Computed values

## Cd₂STe [Pmc2₁, no. 26], (010) surface plane, 7.5 Å thick
SevenNet-0+D3(BJ) (machine-learned potential) results
specific surface energy: 0.3 J/m^2

## Ba₄BrFN₂ [R3̄m, no. 166], carbon dopant on a nitrogen site, sublattice concentration 1/8
r2SCAN+D3(BJ) results
net spin magnetic moment per cell: 1 μ_B
largest local spin magnetic moment μ_spin: 0.677 μ_B

## Ga2O3 [P63/mmc], neutral F interstitial, 40-atom cell
DFT-HSE06 results
maximum host-atom displacement Δr_max: 0.369 Å

## Hg2ZnS3 [Cmc21]
DFT-r2SCAN results
ΔE_f: -0.5 eV per atom

## La₃O₃Sn [P1̄, no. 2], arsenic dopant on an oxygen site (site 3 of 3), sublattice concentration 1/12
DFT-r2SCAN results
remark: doubtful
energy of substitution: 4.3 eV

## Pd₂Y₃Zn [P4/mmm, no. 123], lithium dopant on a palladium site, sublattice concentration 1/8
AM05 results
density of states within about 0.4 eV of the Fermi energy: 0.720 states/eV per atom

## As₅B₂Ga₂In [R3m, no. 160]
HISS results
computed widest gap in the density of states around E_F: 0.377 eV
computed energy gap between occupied and unoccupied states: 0.377 eV

## P₆Sc₅Y [C2/m, no. 12], (010) surface plane, 11.3 Å thick
DFT-HSE06 results
remark: doubtful: it includes the strain energy of another functional's geometry
specific surface energy: 1.7 J/m^2

## CNiTi [P6̄2m, no. 189], silicon dopant on a carbon site (next to 3 Ni and 6 Ti), sublattice concentration 1/9
DFT-r2SCAN results
density of states within about 0.4 eV of the Fermi energy: 0.491 states/eV per atom

## ErIr₂Si₂ [I4/mmm, no. 139]
DFT-r2SCAN results
density of states within about 0.2 eV of the Fermi energy: 0.489 states/eV per atom
spin polarization near the Fermi level: -41.27 %
largest local spin magnetic moment μ_spin: 2.767 μ_B
measured: ordered moment = 8.76 μB (for Er, neutron diffraction and Mössbauer study)

## Pb₃Se₂SnTe₂ [Cm, no. 8], (010) surface plane, 11.0 Å thick
DFT-PBEsol results
ionisation energy: 4.5 eV

## S₅SeSn₂Zr [Cm, no. 8]
DFT-r2SCAN results
remark: doubtful
hole eff. mass (directional harmonic avg.): 0.414 m₀

## Ca2GeP2 [Cmc21], neutral Ca-on-Ge antisite, 30-atom cell, from the pure elements
DFT (LDA) results
remark: doubtful: it includes the strain energy of another functional's geometry
E_f: -0.9 eV

## AgAs₄Cu₃La₂ [C222, no. 21]
DFT-PBEsol results
density of states within about 0.4 eV of the Fermi energy: 0.228 states/eV per atom

## Se₄SnV [P1̄, no. 2]
r2SCAN+D3(BJ) results
computed band gap E_g: 0.0 eV

## N₇Sc₆Y [Immm, no. 71], oxygen dopant on a nitrogen site (site 4 of 4), sublattice concentration 1/14
DFT (LDA) results
computed energy gap between occupied and unoccupied states: 0.000 eV

## HfRuSi [Pnma, no. 62], (100) surface plane, 15.9 Å thick
BLYP results
remark: doubtful: it includes the strain energy of another functional's geometry
specific surface energy: 2.1 J/m^2

## C₃Ti₂V₂ [C2/m, no. 12], (001) surface plane, 9.9 Å thick
DFT-PBEsol results
spin polarization near the Fermi level: -1.99 %
largest local spin magnetic moment μ_spin: 0.558 μ_B

## Ga2PAs [P21/m], (010) surface, 9.8 Å film
HSE12 results
computed min. direct gap: 1.761 eV
measured: GaP0.5As0.5 (alloy, F-43m): smallest direct gap = 2.04 eV (polycrystal, 1e+17 carriers per cm³, 300 K, electroreflectance)

## AlB2-type tantalum diboride [P6/mmm, no. 191], antimony dopant on a tantalum site, 4.17% Sb doping
DFT-r2SCAN results
a-axis length: 3.092 Å
unit-cell parameter c: 3.345 Å
mean dopant-site bond length (CN = 12): 2.492 Å
relative change in mean atomic volume: 1.320 %

## Se₅Sn₄Te₃Zn₄ [Cmm2, no. 35]
DFT (LDA) results
remark: doubtful
density of states within about 0.4 eV of the Fermi energy: 0.112 states/eV per atom

## PtCu3 [Pm-3m], Mo substituting for Cu, 1 in 24
r2SCAN+rVV10 results
remark: doubtful: it includes the strain energy of another functional's geometry
energy of substitution: 0.7 eV

## SrCaCuGe2Si [Fmmm], neutral Ca-on-Sr antisite, 24-atom cell, from the pure elements
DFT-PBEsol results
E_f: 0.1 eV

## SnSSe [P63mc], Cl substituting for S, 1 in 8
r2SCAN+D3(BJ) results
energy of substitution: -0.3 eV

## Cl₂Cs₂F₄Pt [I4/mmm, no. 139]
SevenNet-0 (machine-learned potential) results
minimum optical phonon frequency ω_min at the Γ point (imaginary modes negative): 18.05 cm-1

## Nb2C [Pnma], Ge substituting for C, 1 in 8
DFT-r2SCAN results
energy of substitution: 3.8 eV

## Ag₄Al [I4/m, no. 87], (101) surface plane, 10.2 Å thick
EAM (force field) results
specific surface energy: 1.1 J/m^2

## magnesium germanium nitride (MgGeN₂) [I4̄2d, no. 122]
DFT (LDA) results
volume per atom: 11 Å³ per atom

## La5Ag2Sb [I4/mcm]
DFT-HSE06 results
density of states within about 0.4 eV of the Fermi energy: 0.955 states/eV per atom

## Ni₂SbSn [P6̄m2, no. 187]
OFR2 results
remark: doubtful: it includes the strain energy of another functional's geometry
ΔE_f: -0.3 eV per atom

## GaInLaY [F4̄3m, no. 216], (110) surface plane, 7.9 Å thick
DFT-HSE06 results
remark: doubtful: it includes the strain energy of another functional's geometry
specific surface energy: 1.0 J/m^2

## Cu₂HgSSe₃Sn [Cm, no. 8]
DFT-r2SCAN results
enthalpy of mixing ΔH_mix from the I4̄2m end members Cu₂HgSnSe₄ and Cu₂HgSnS₄: 1.956 meV atom⁻¹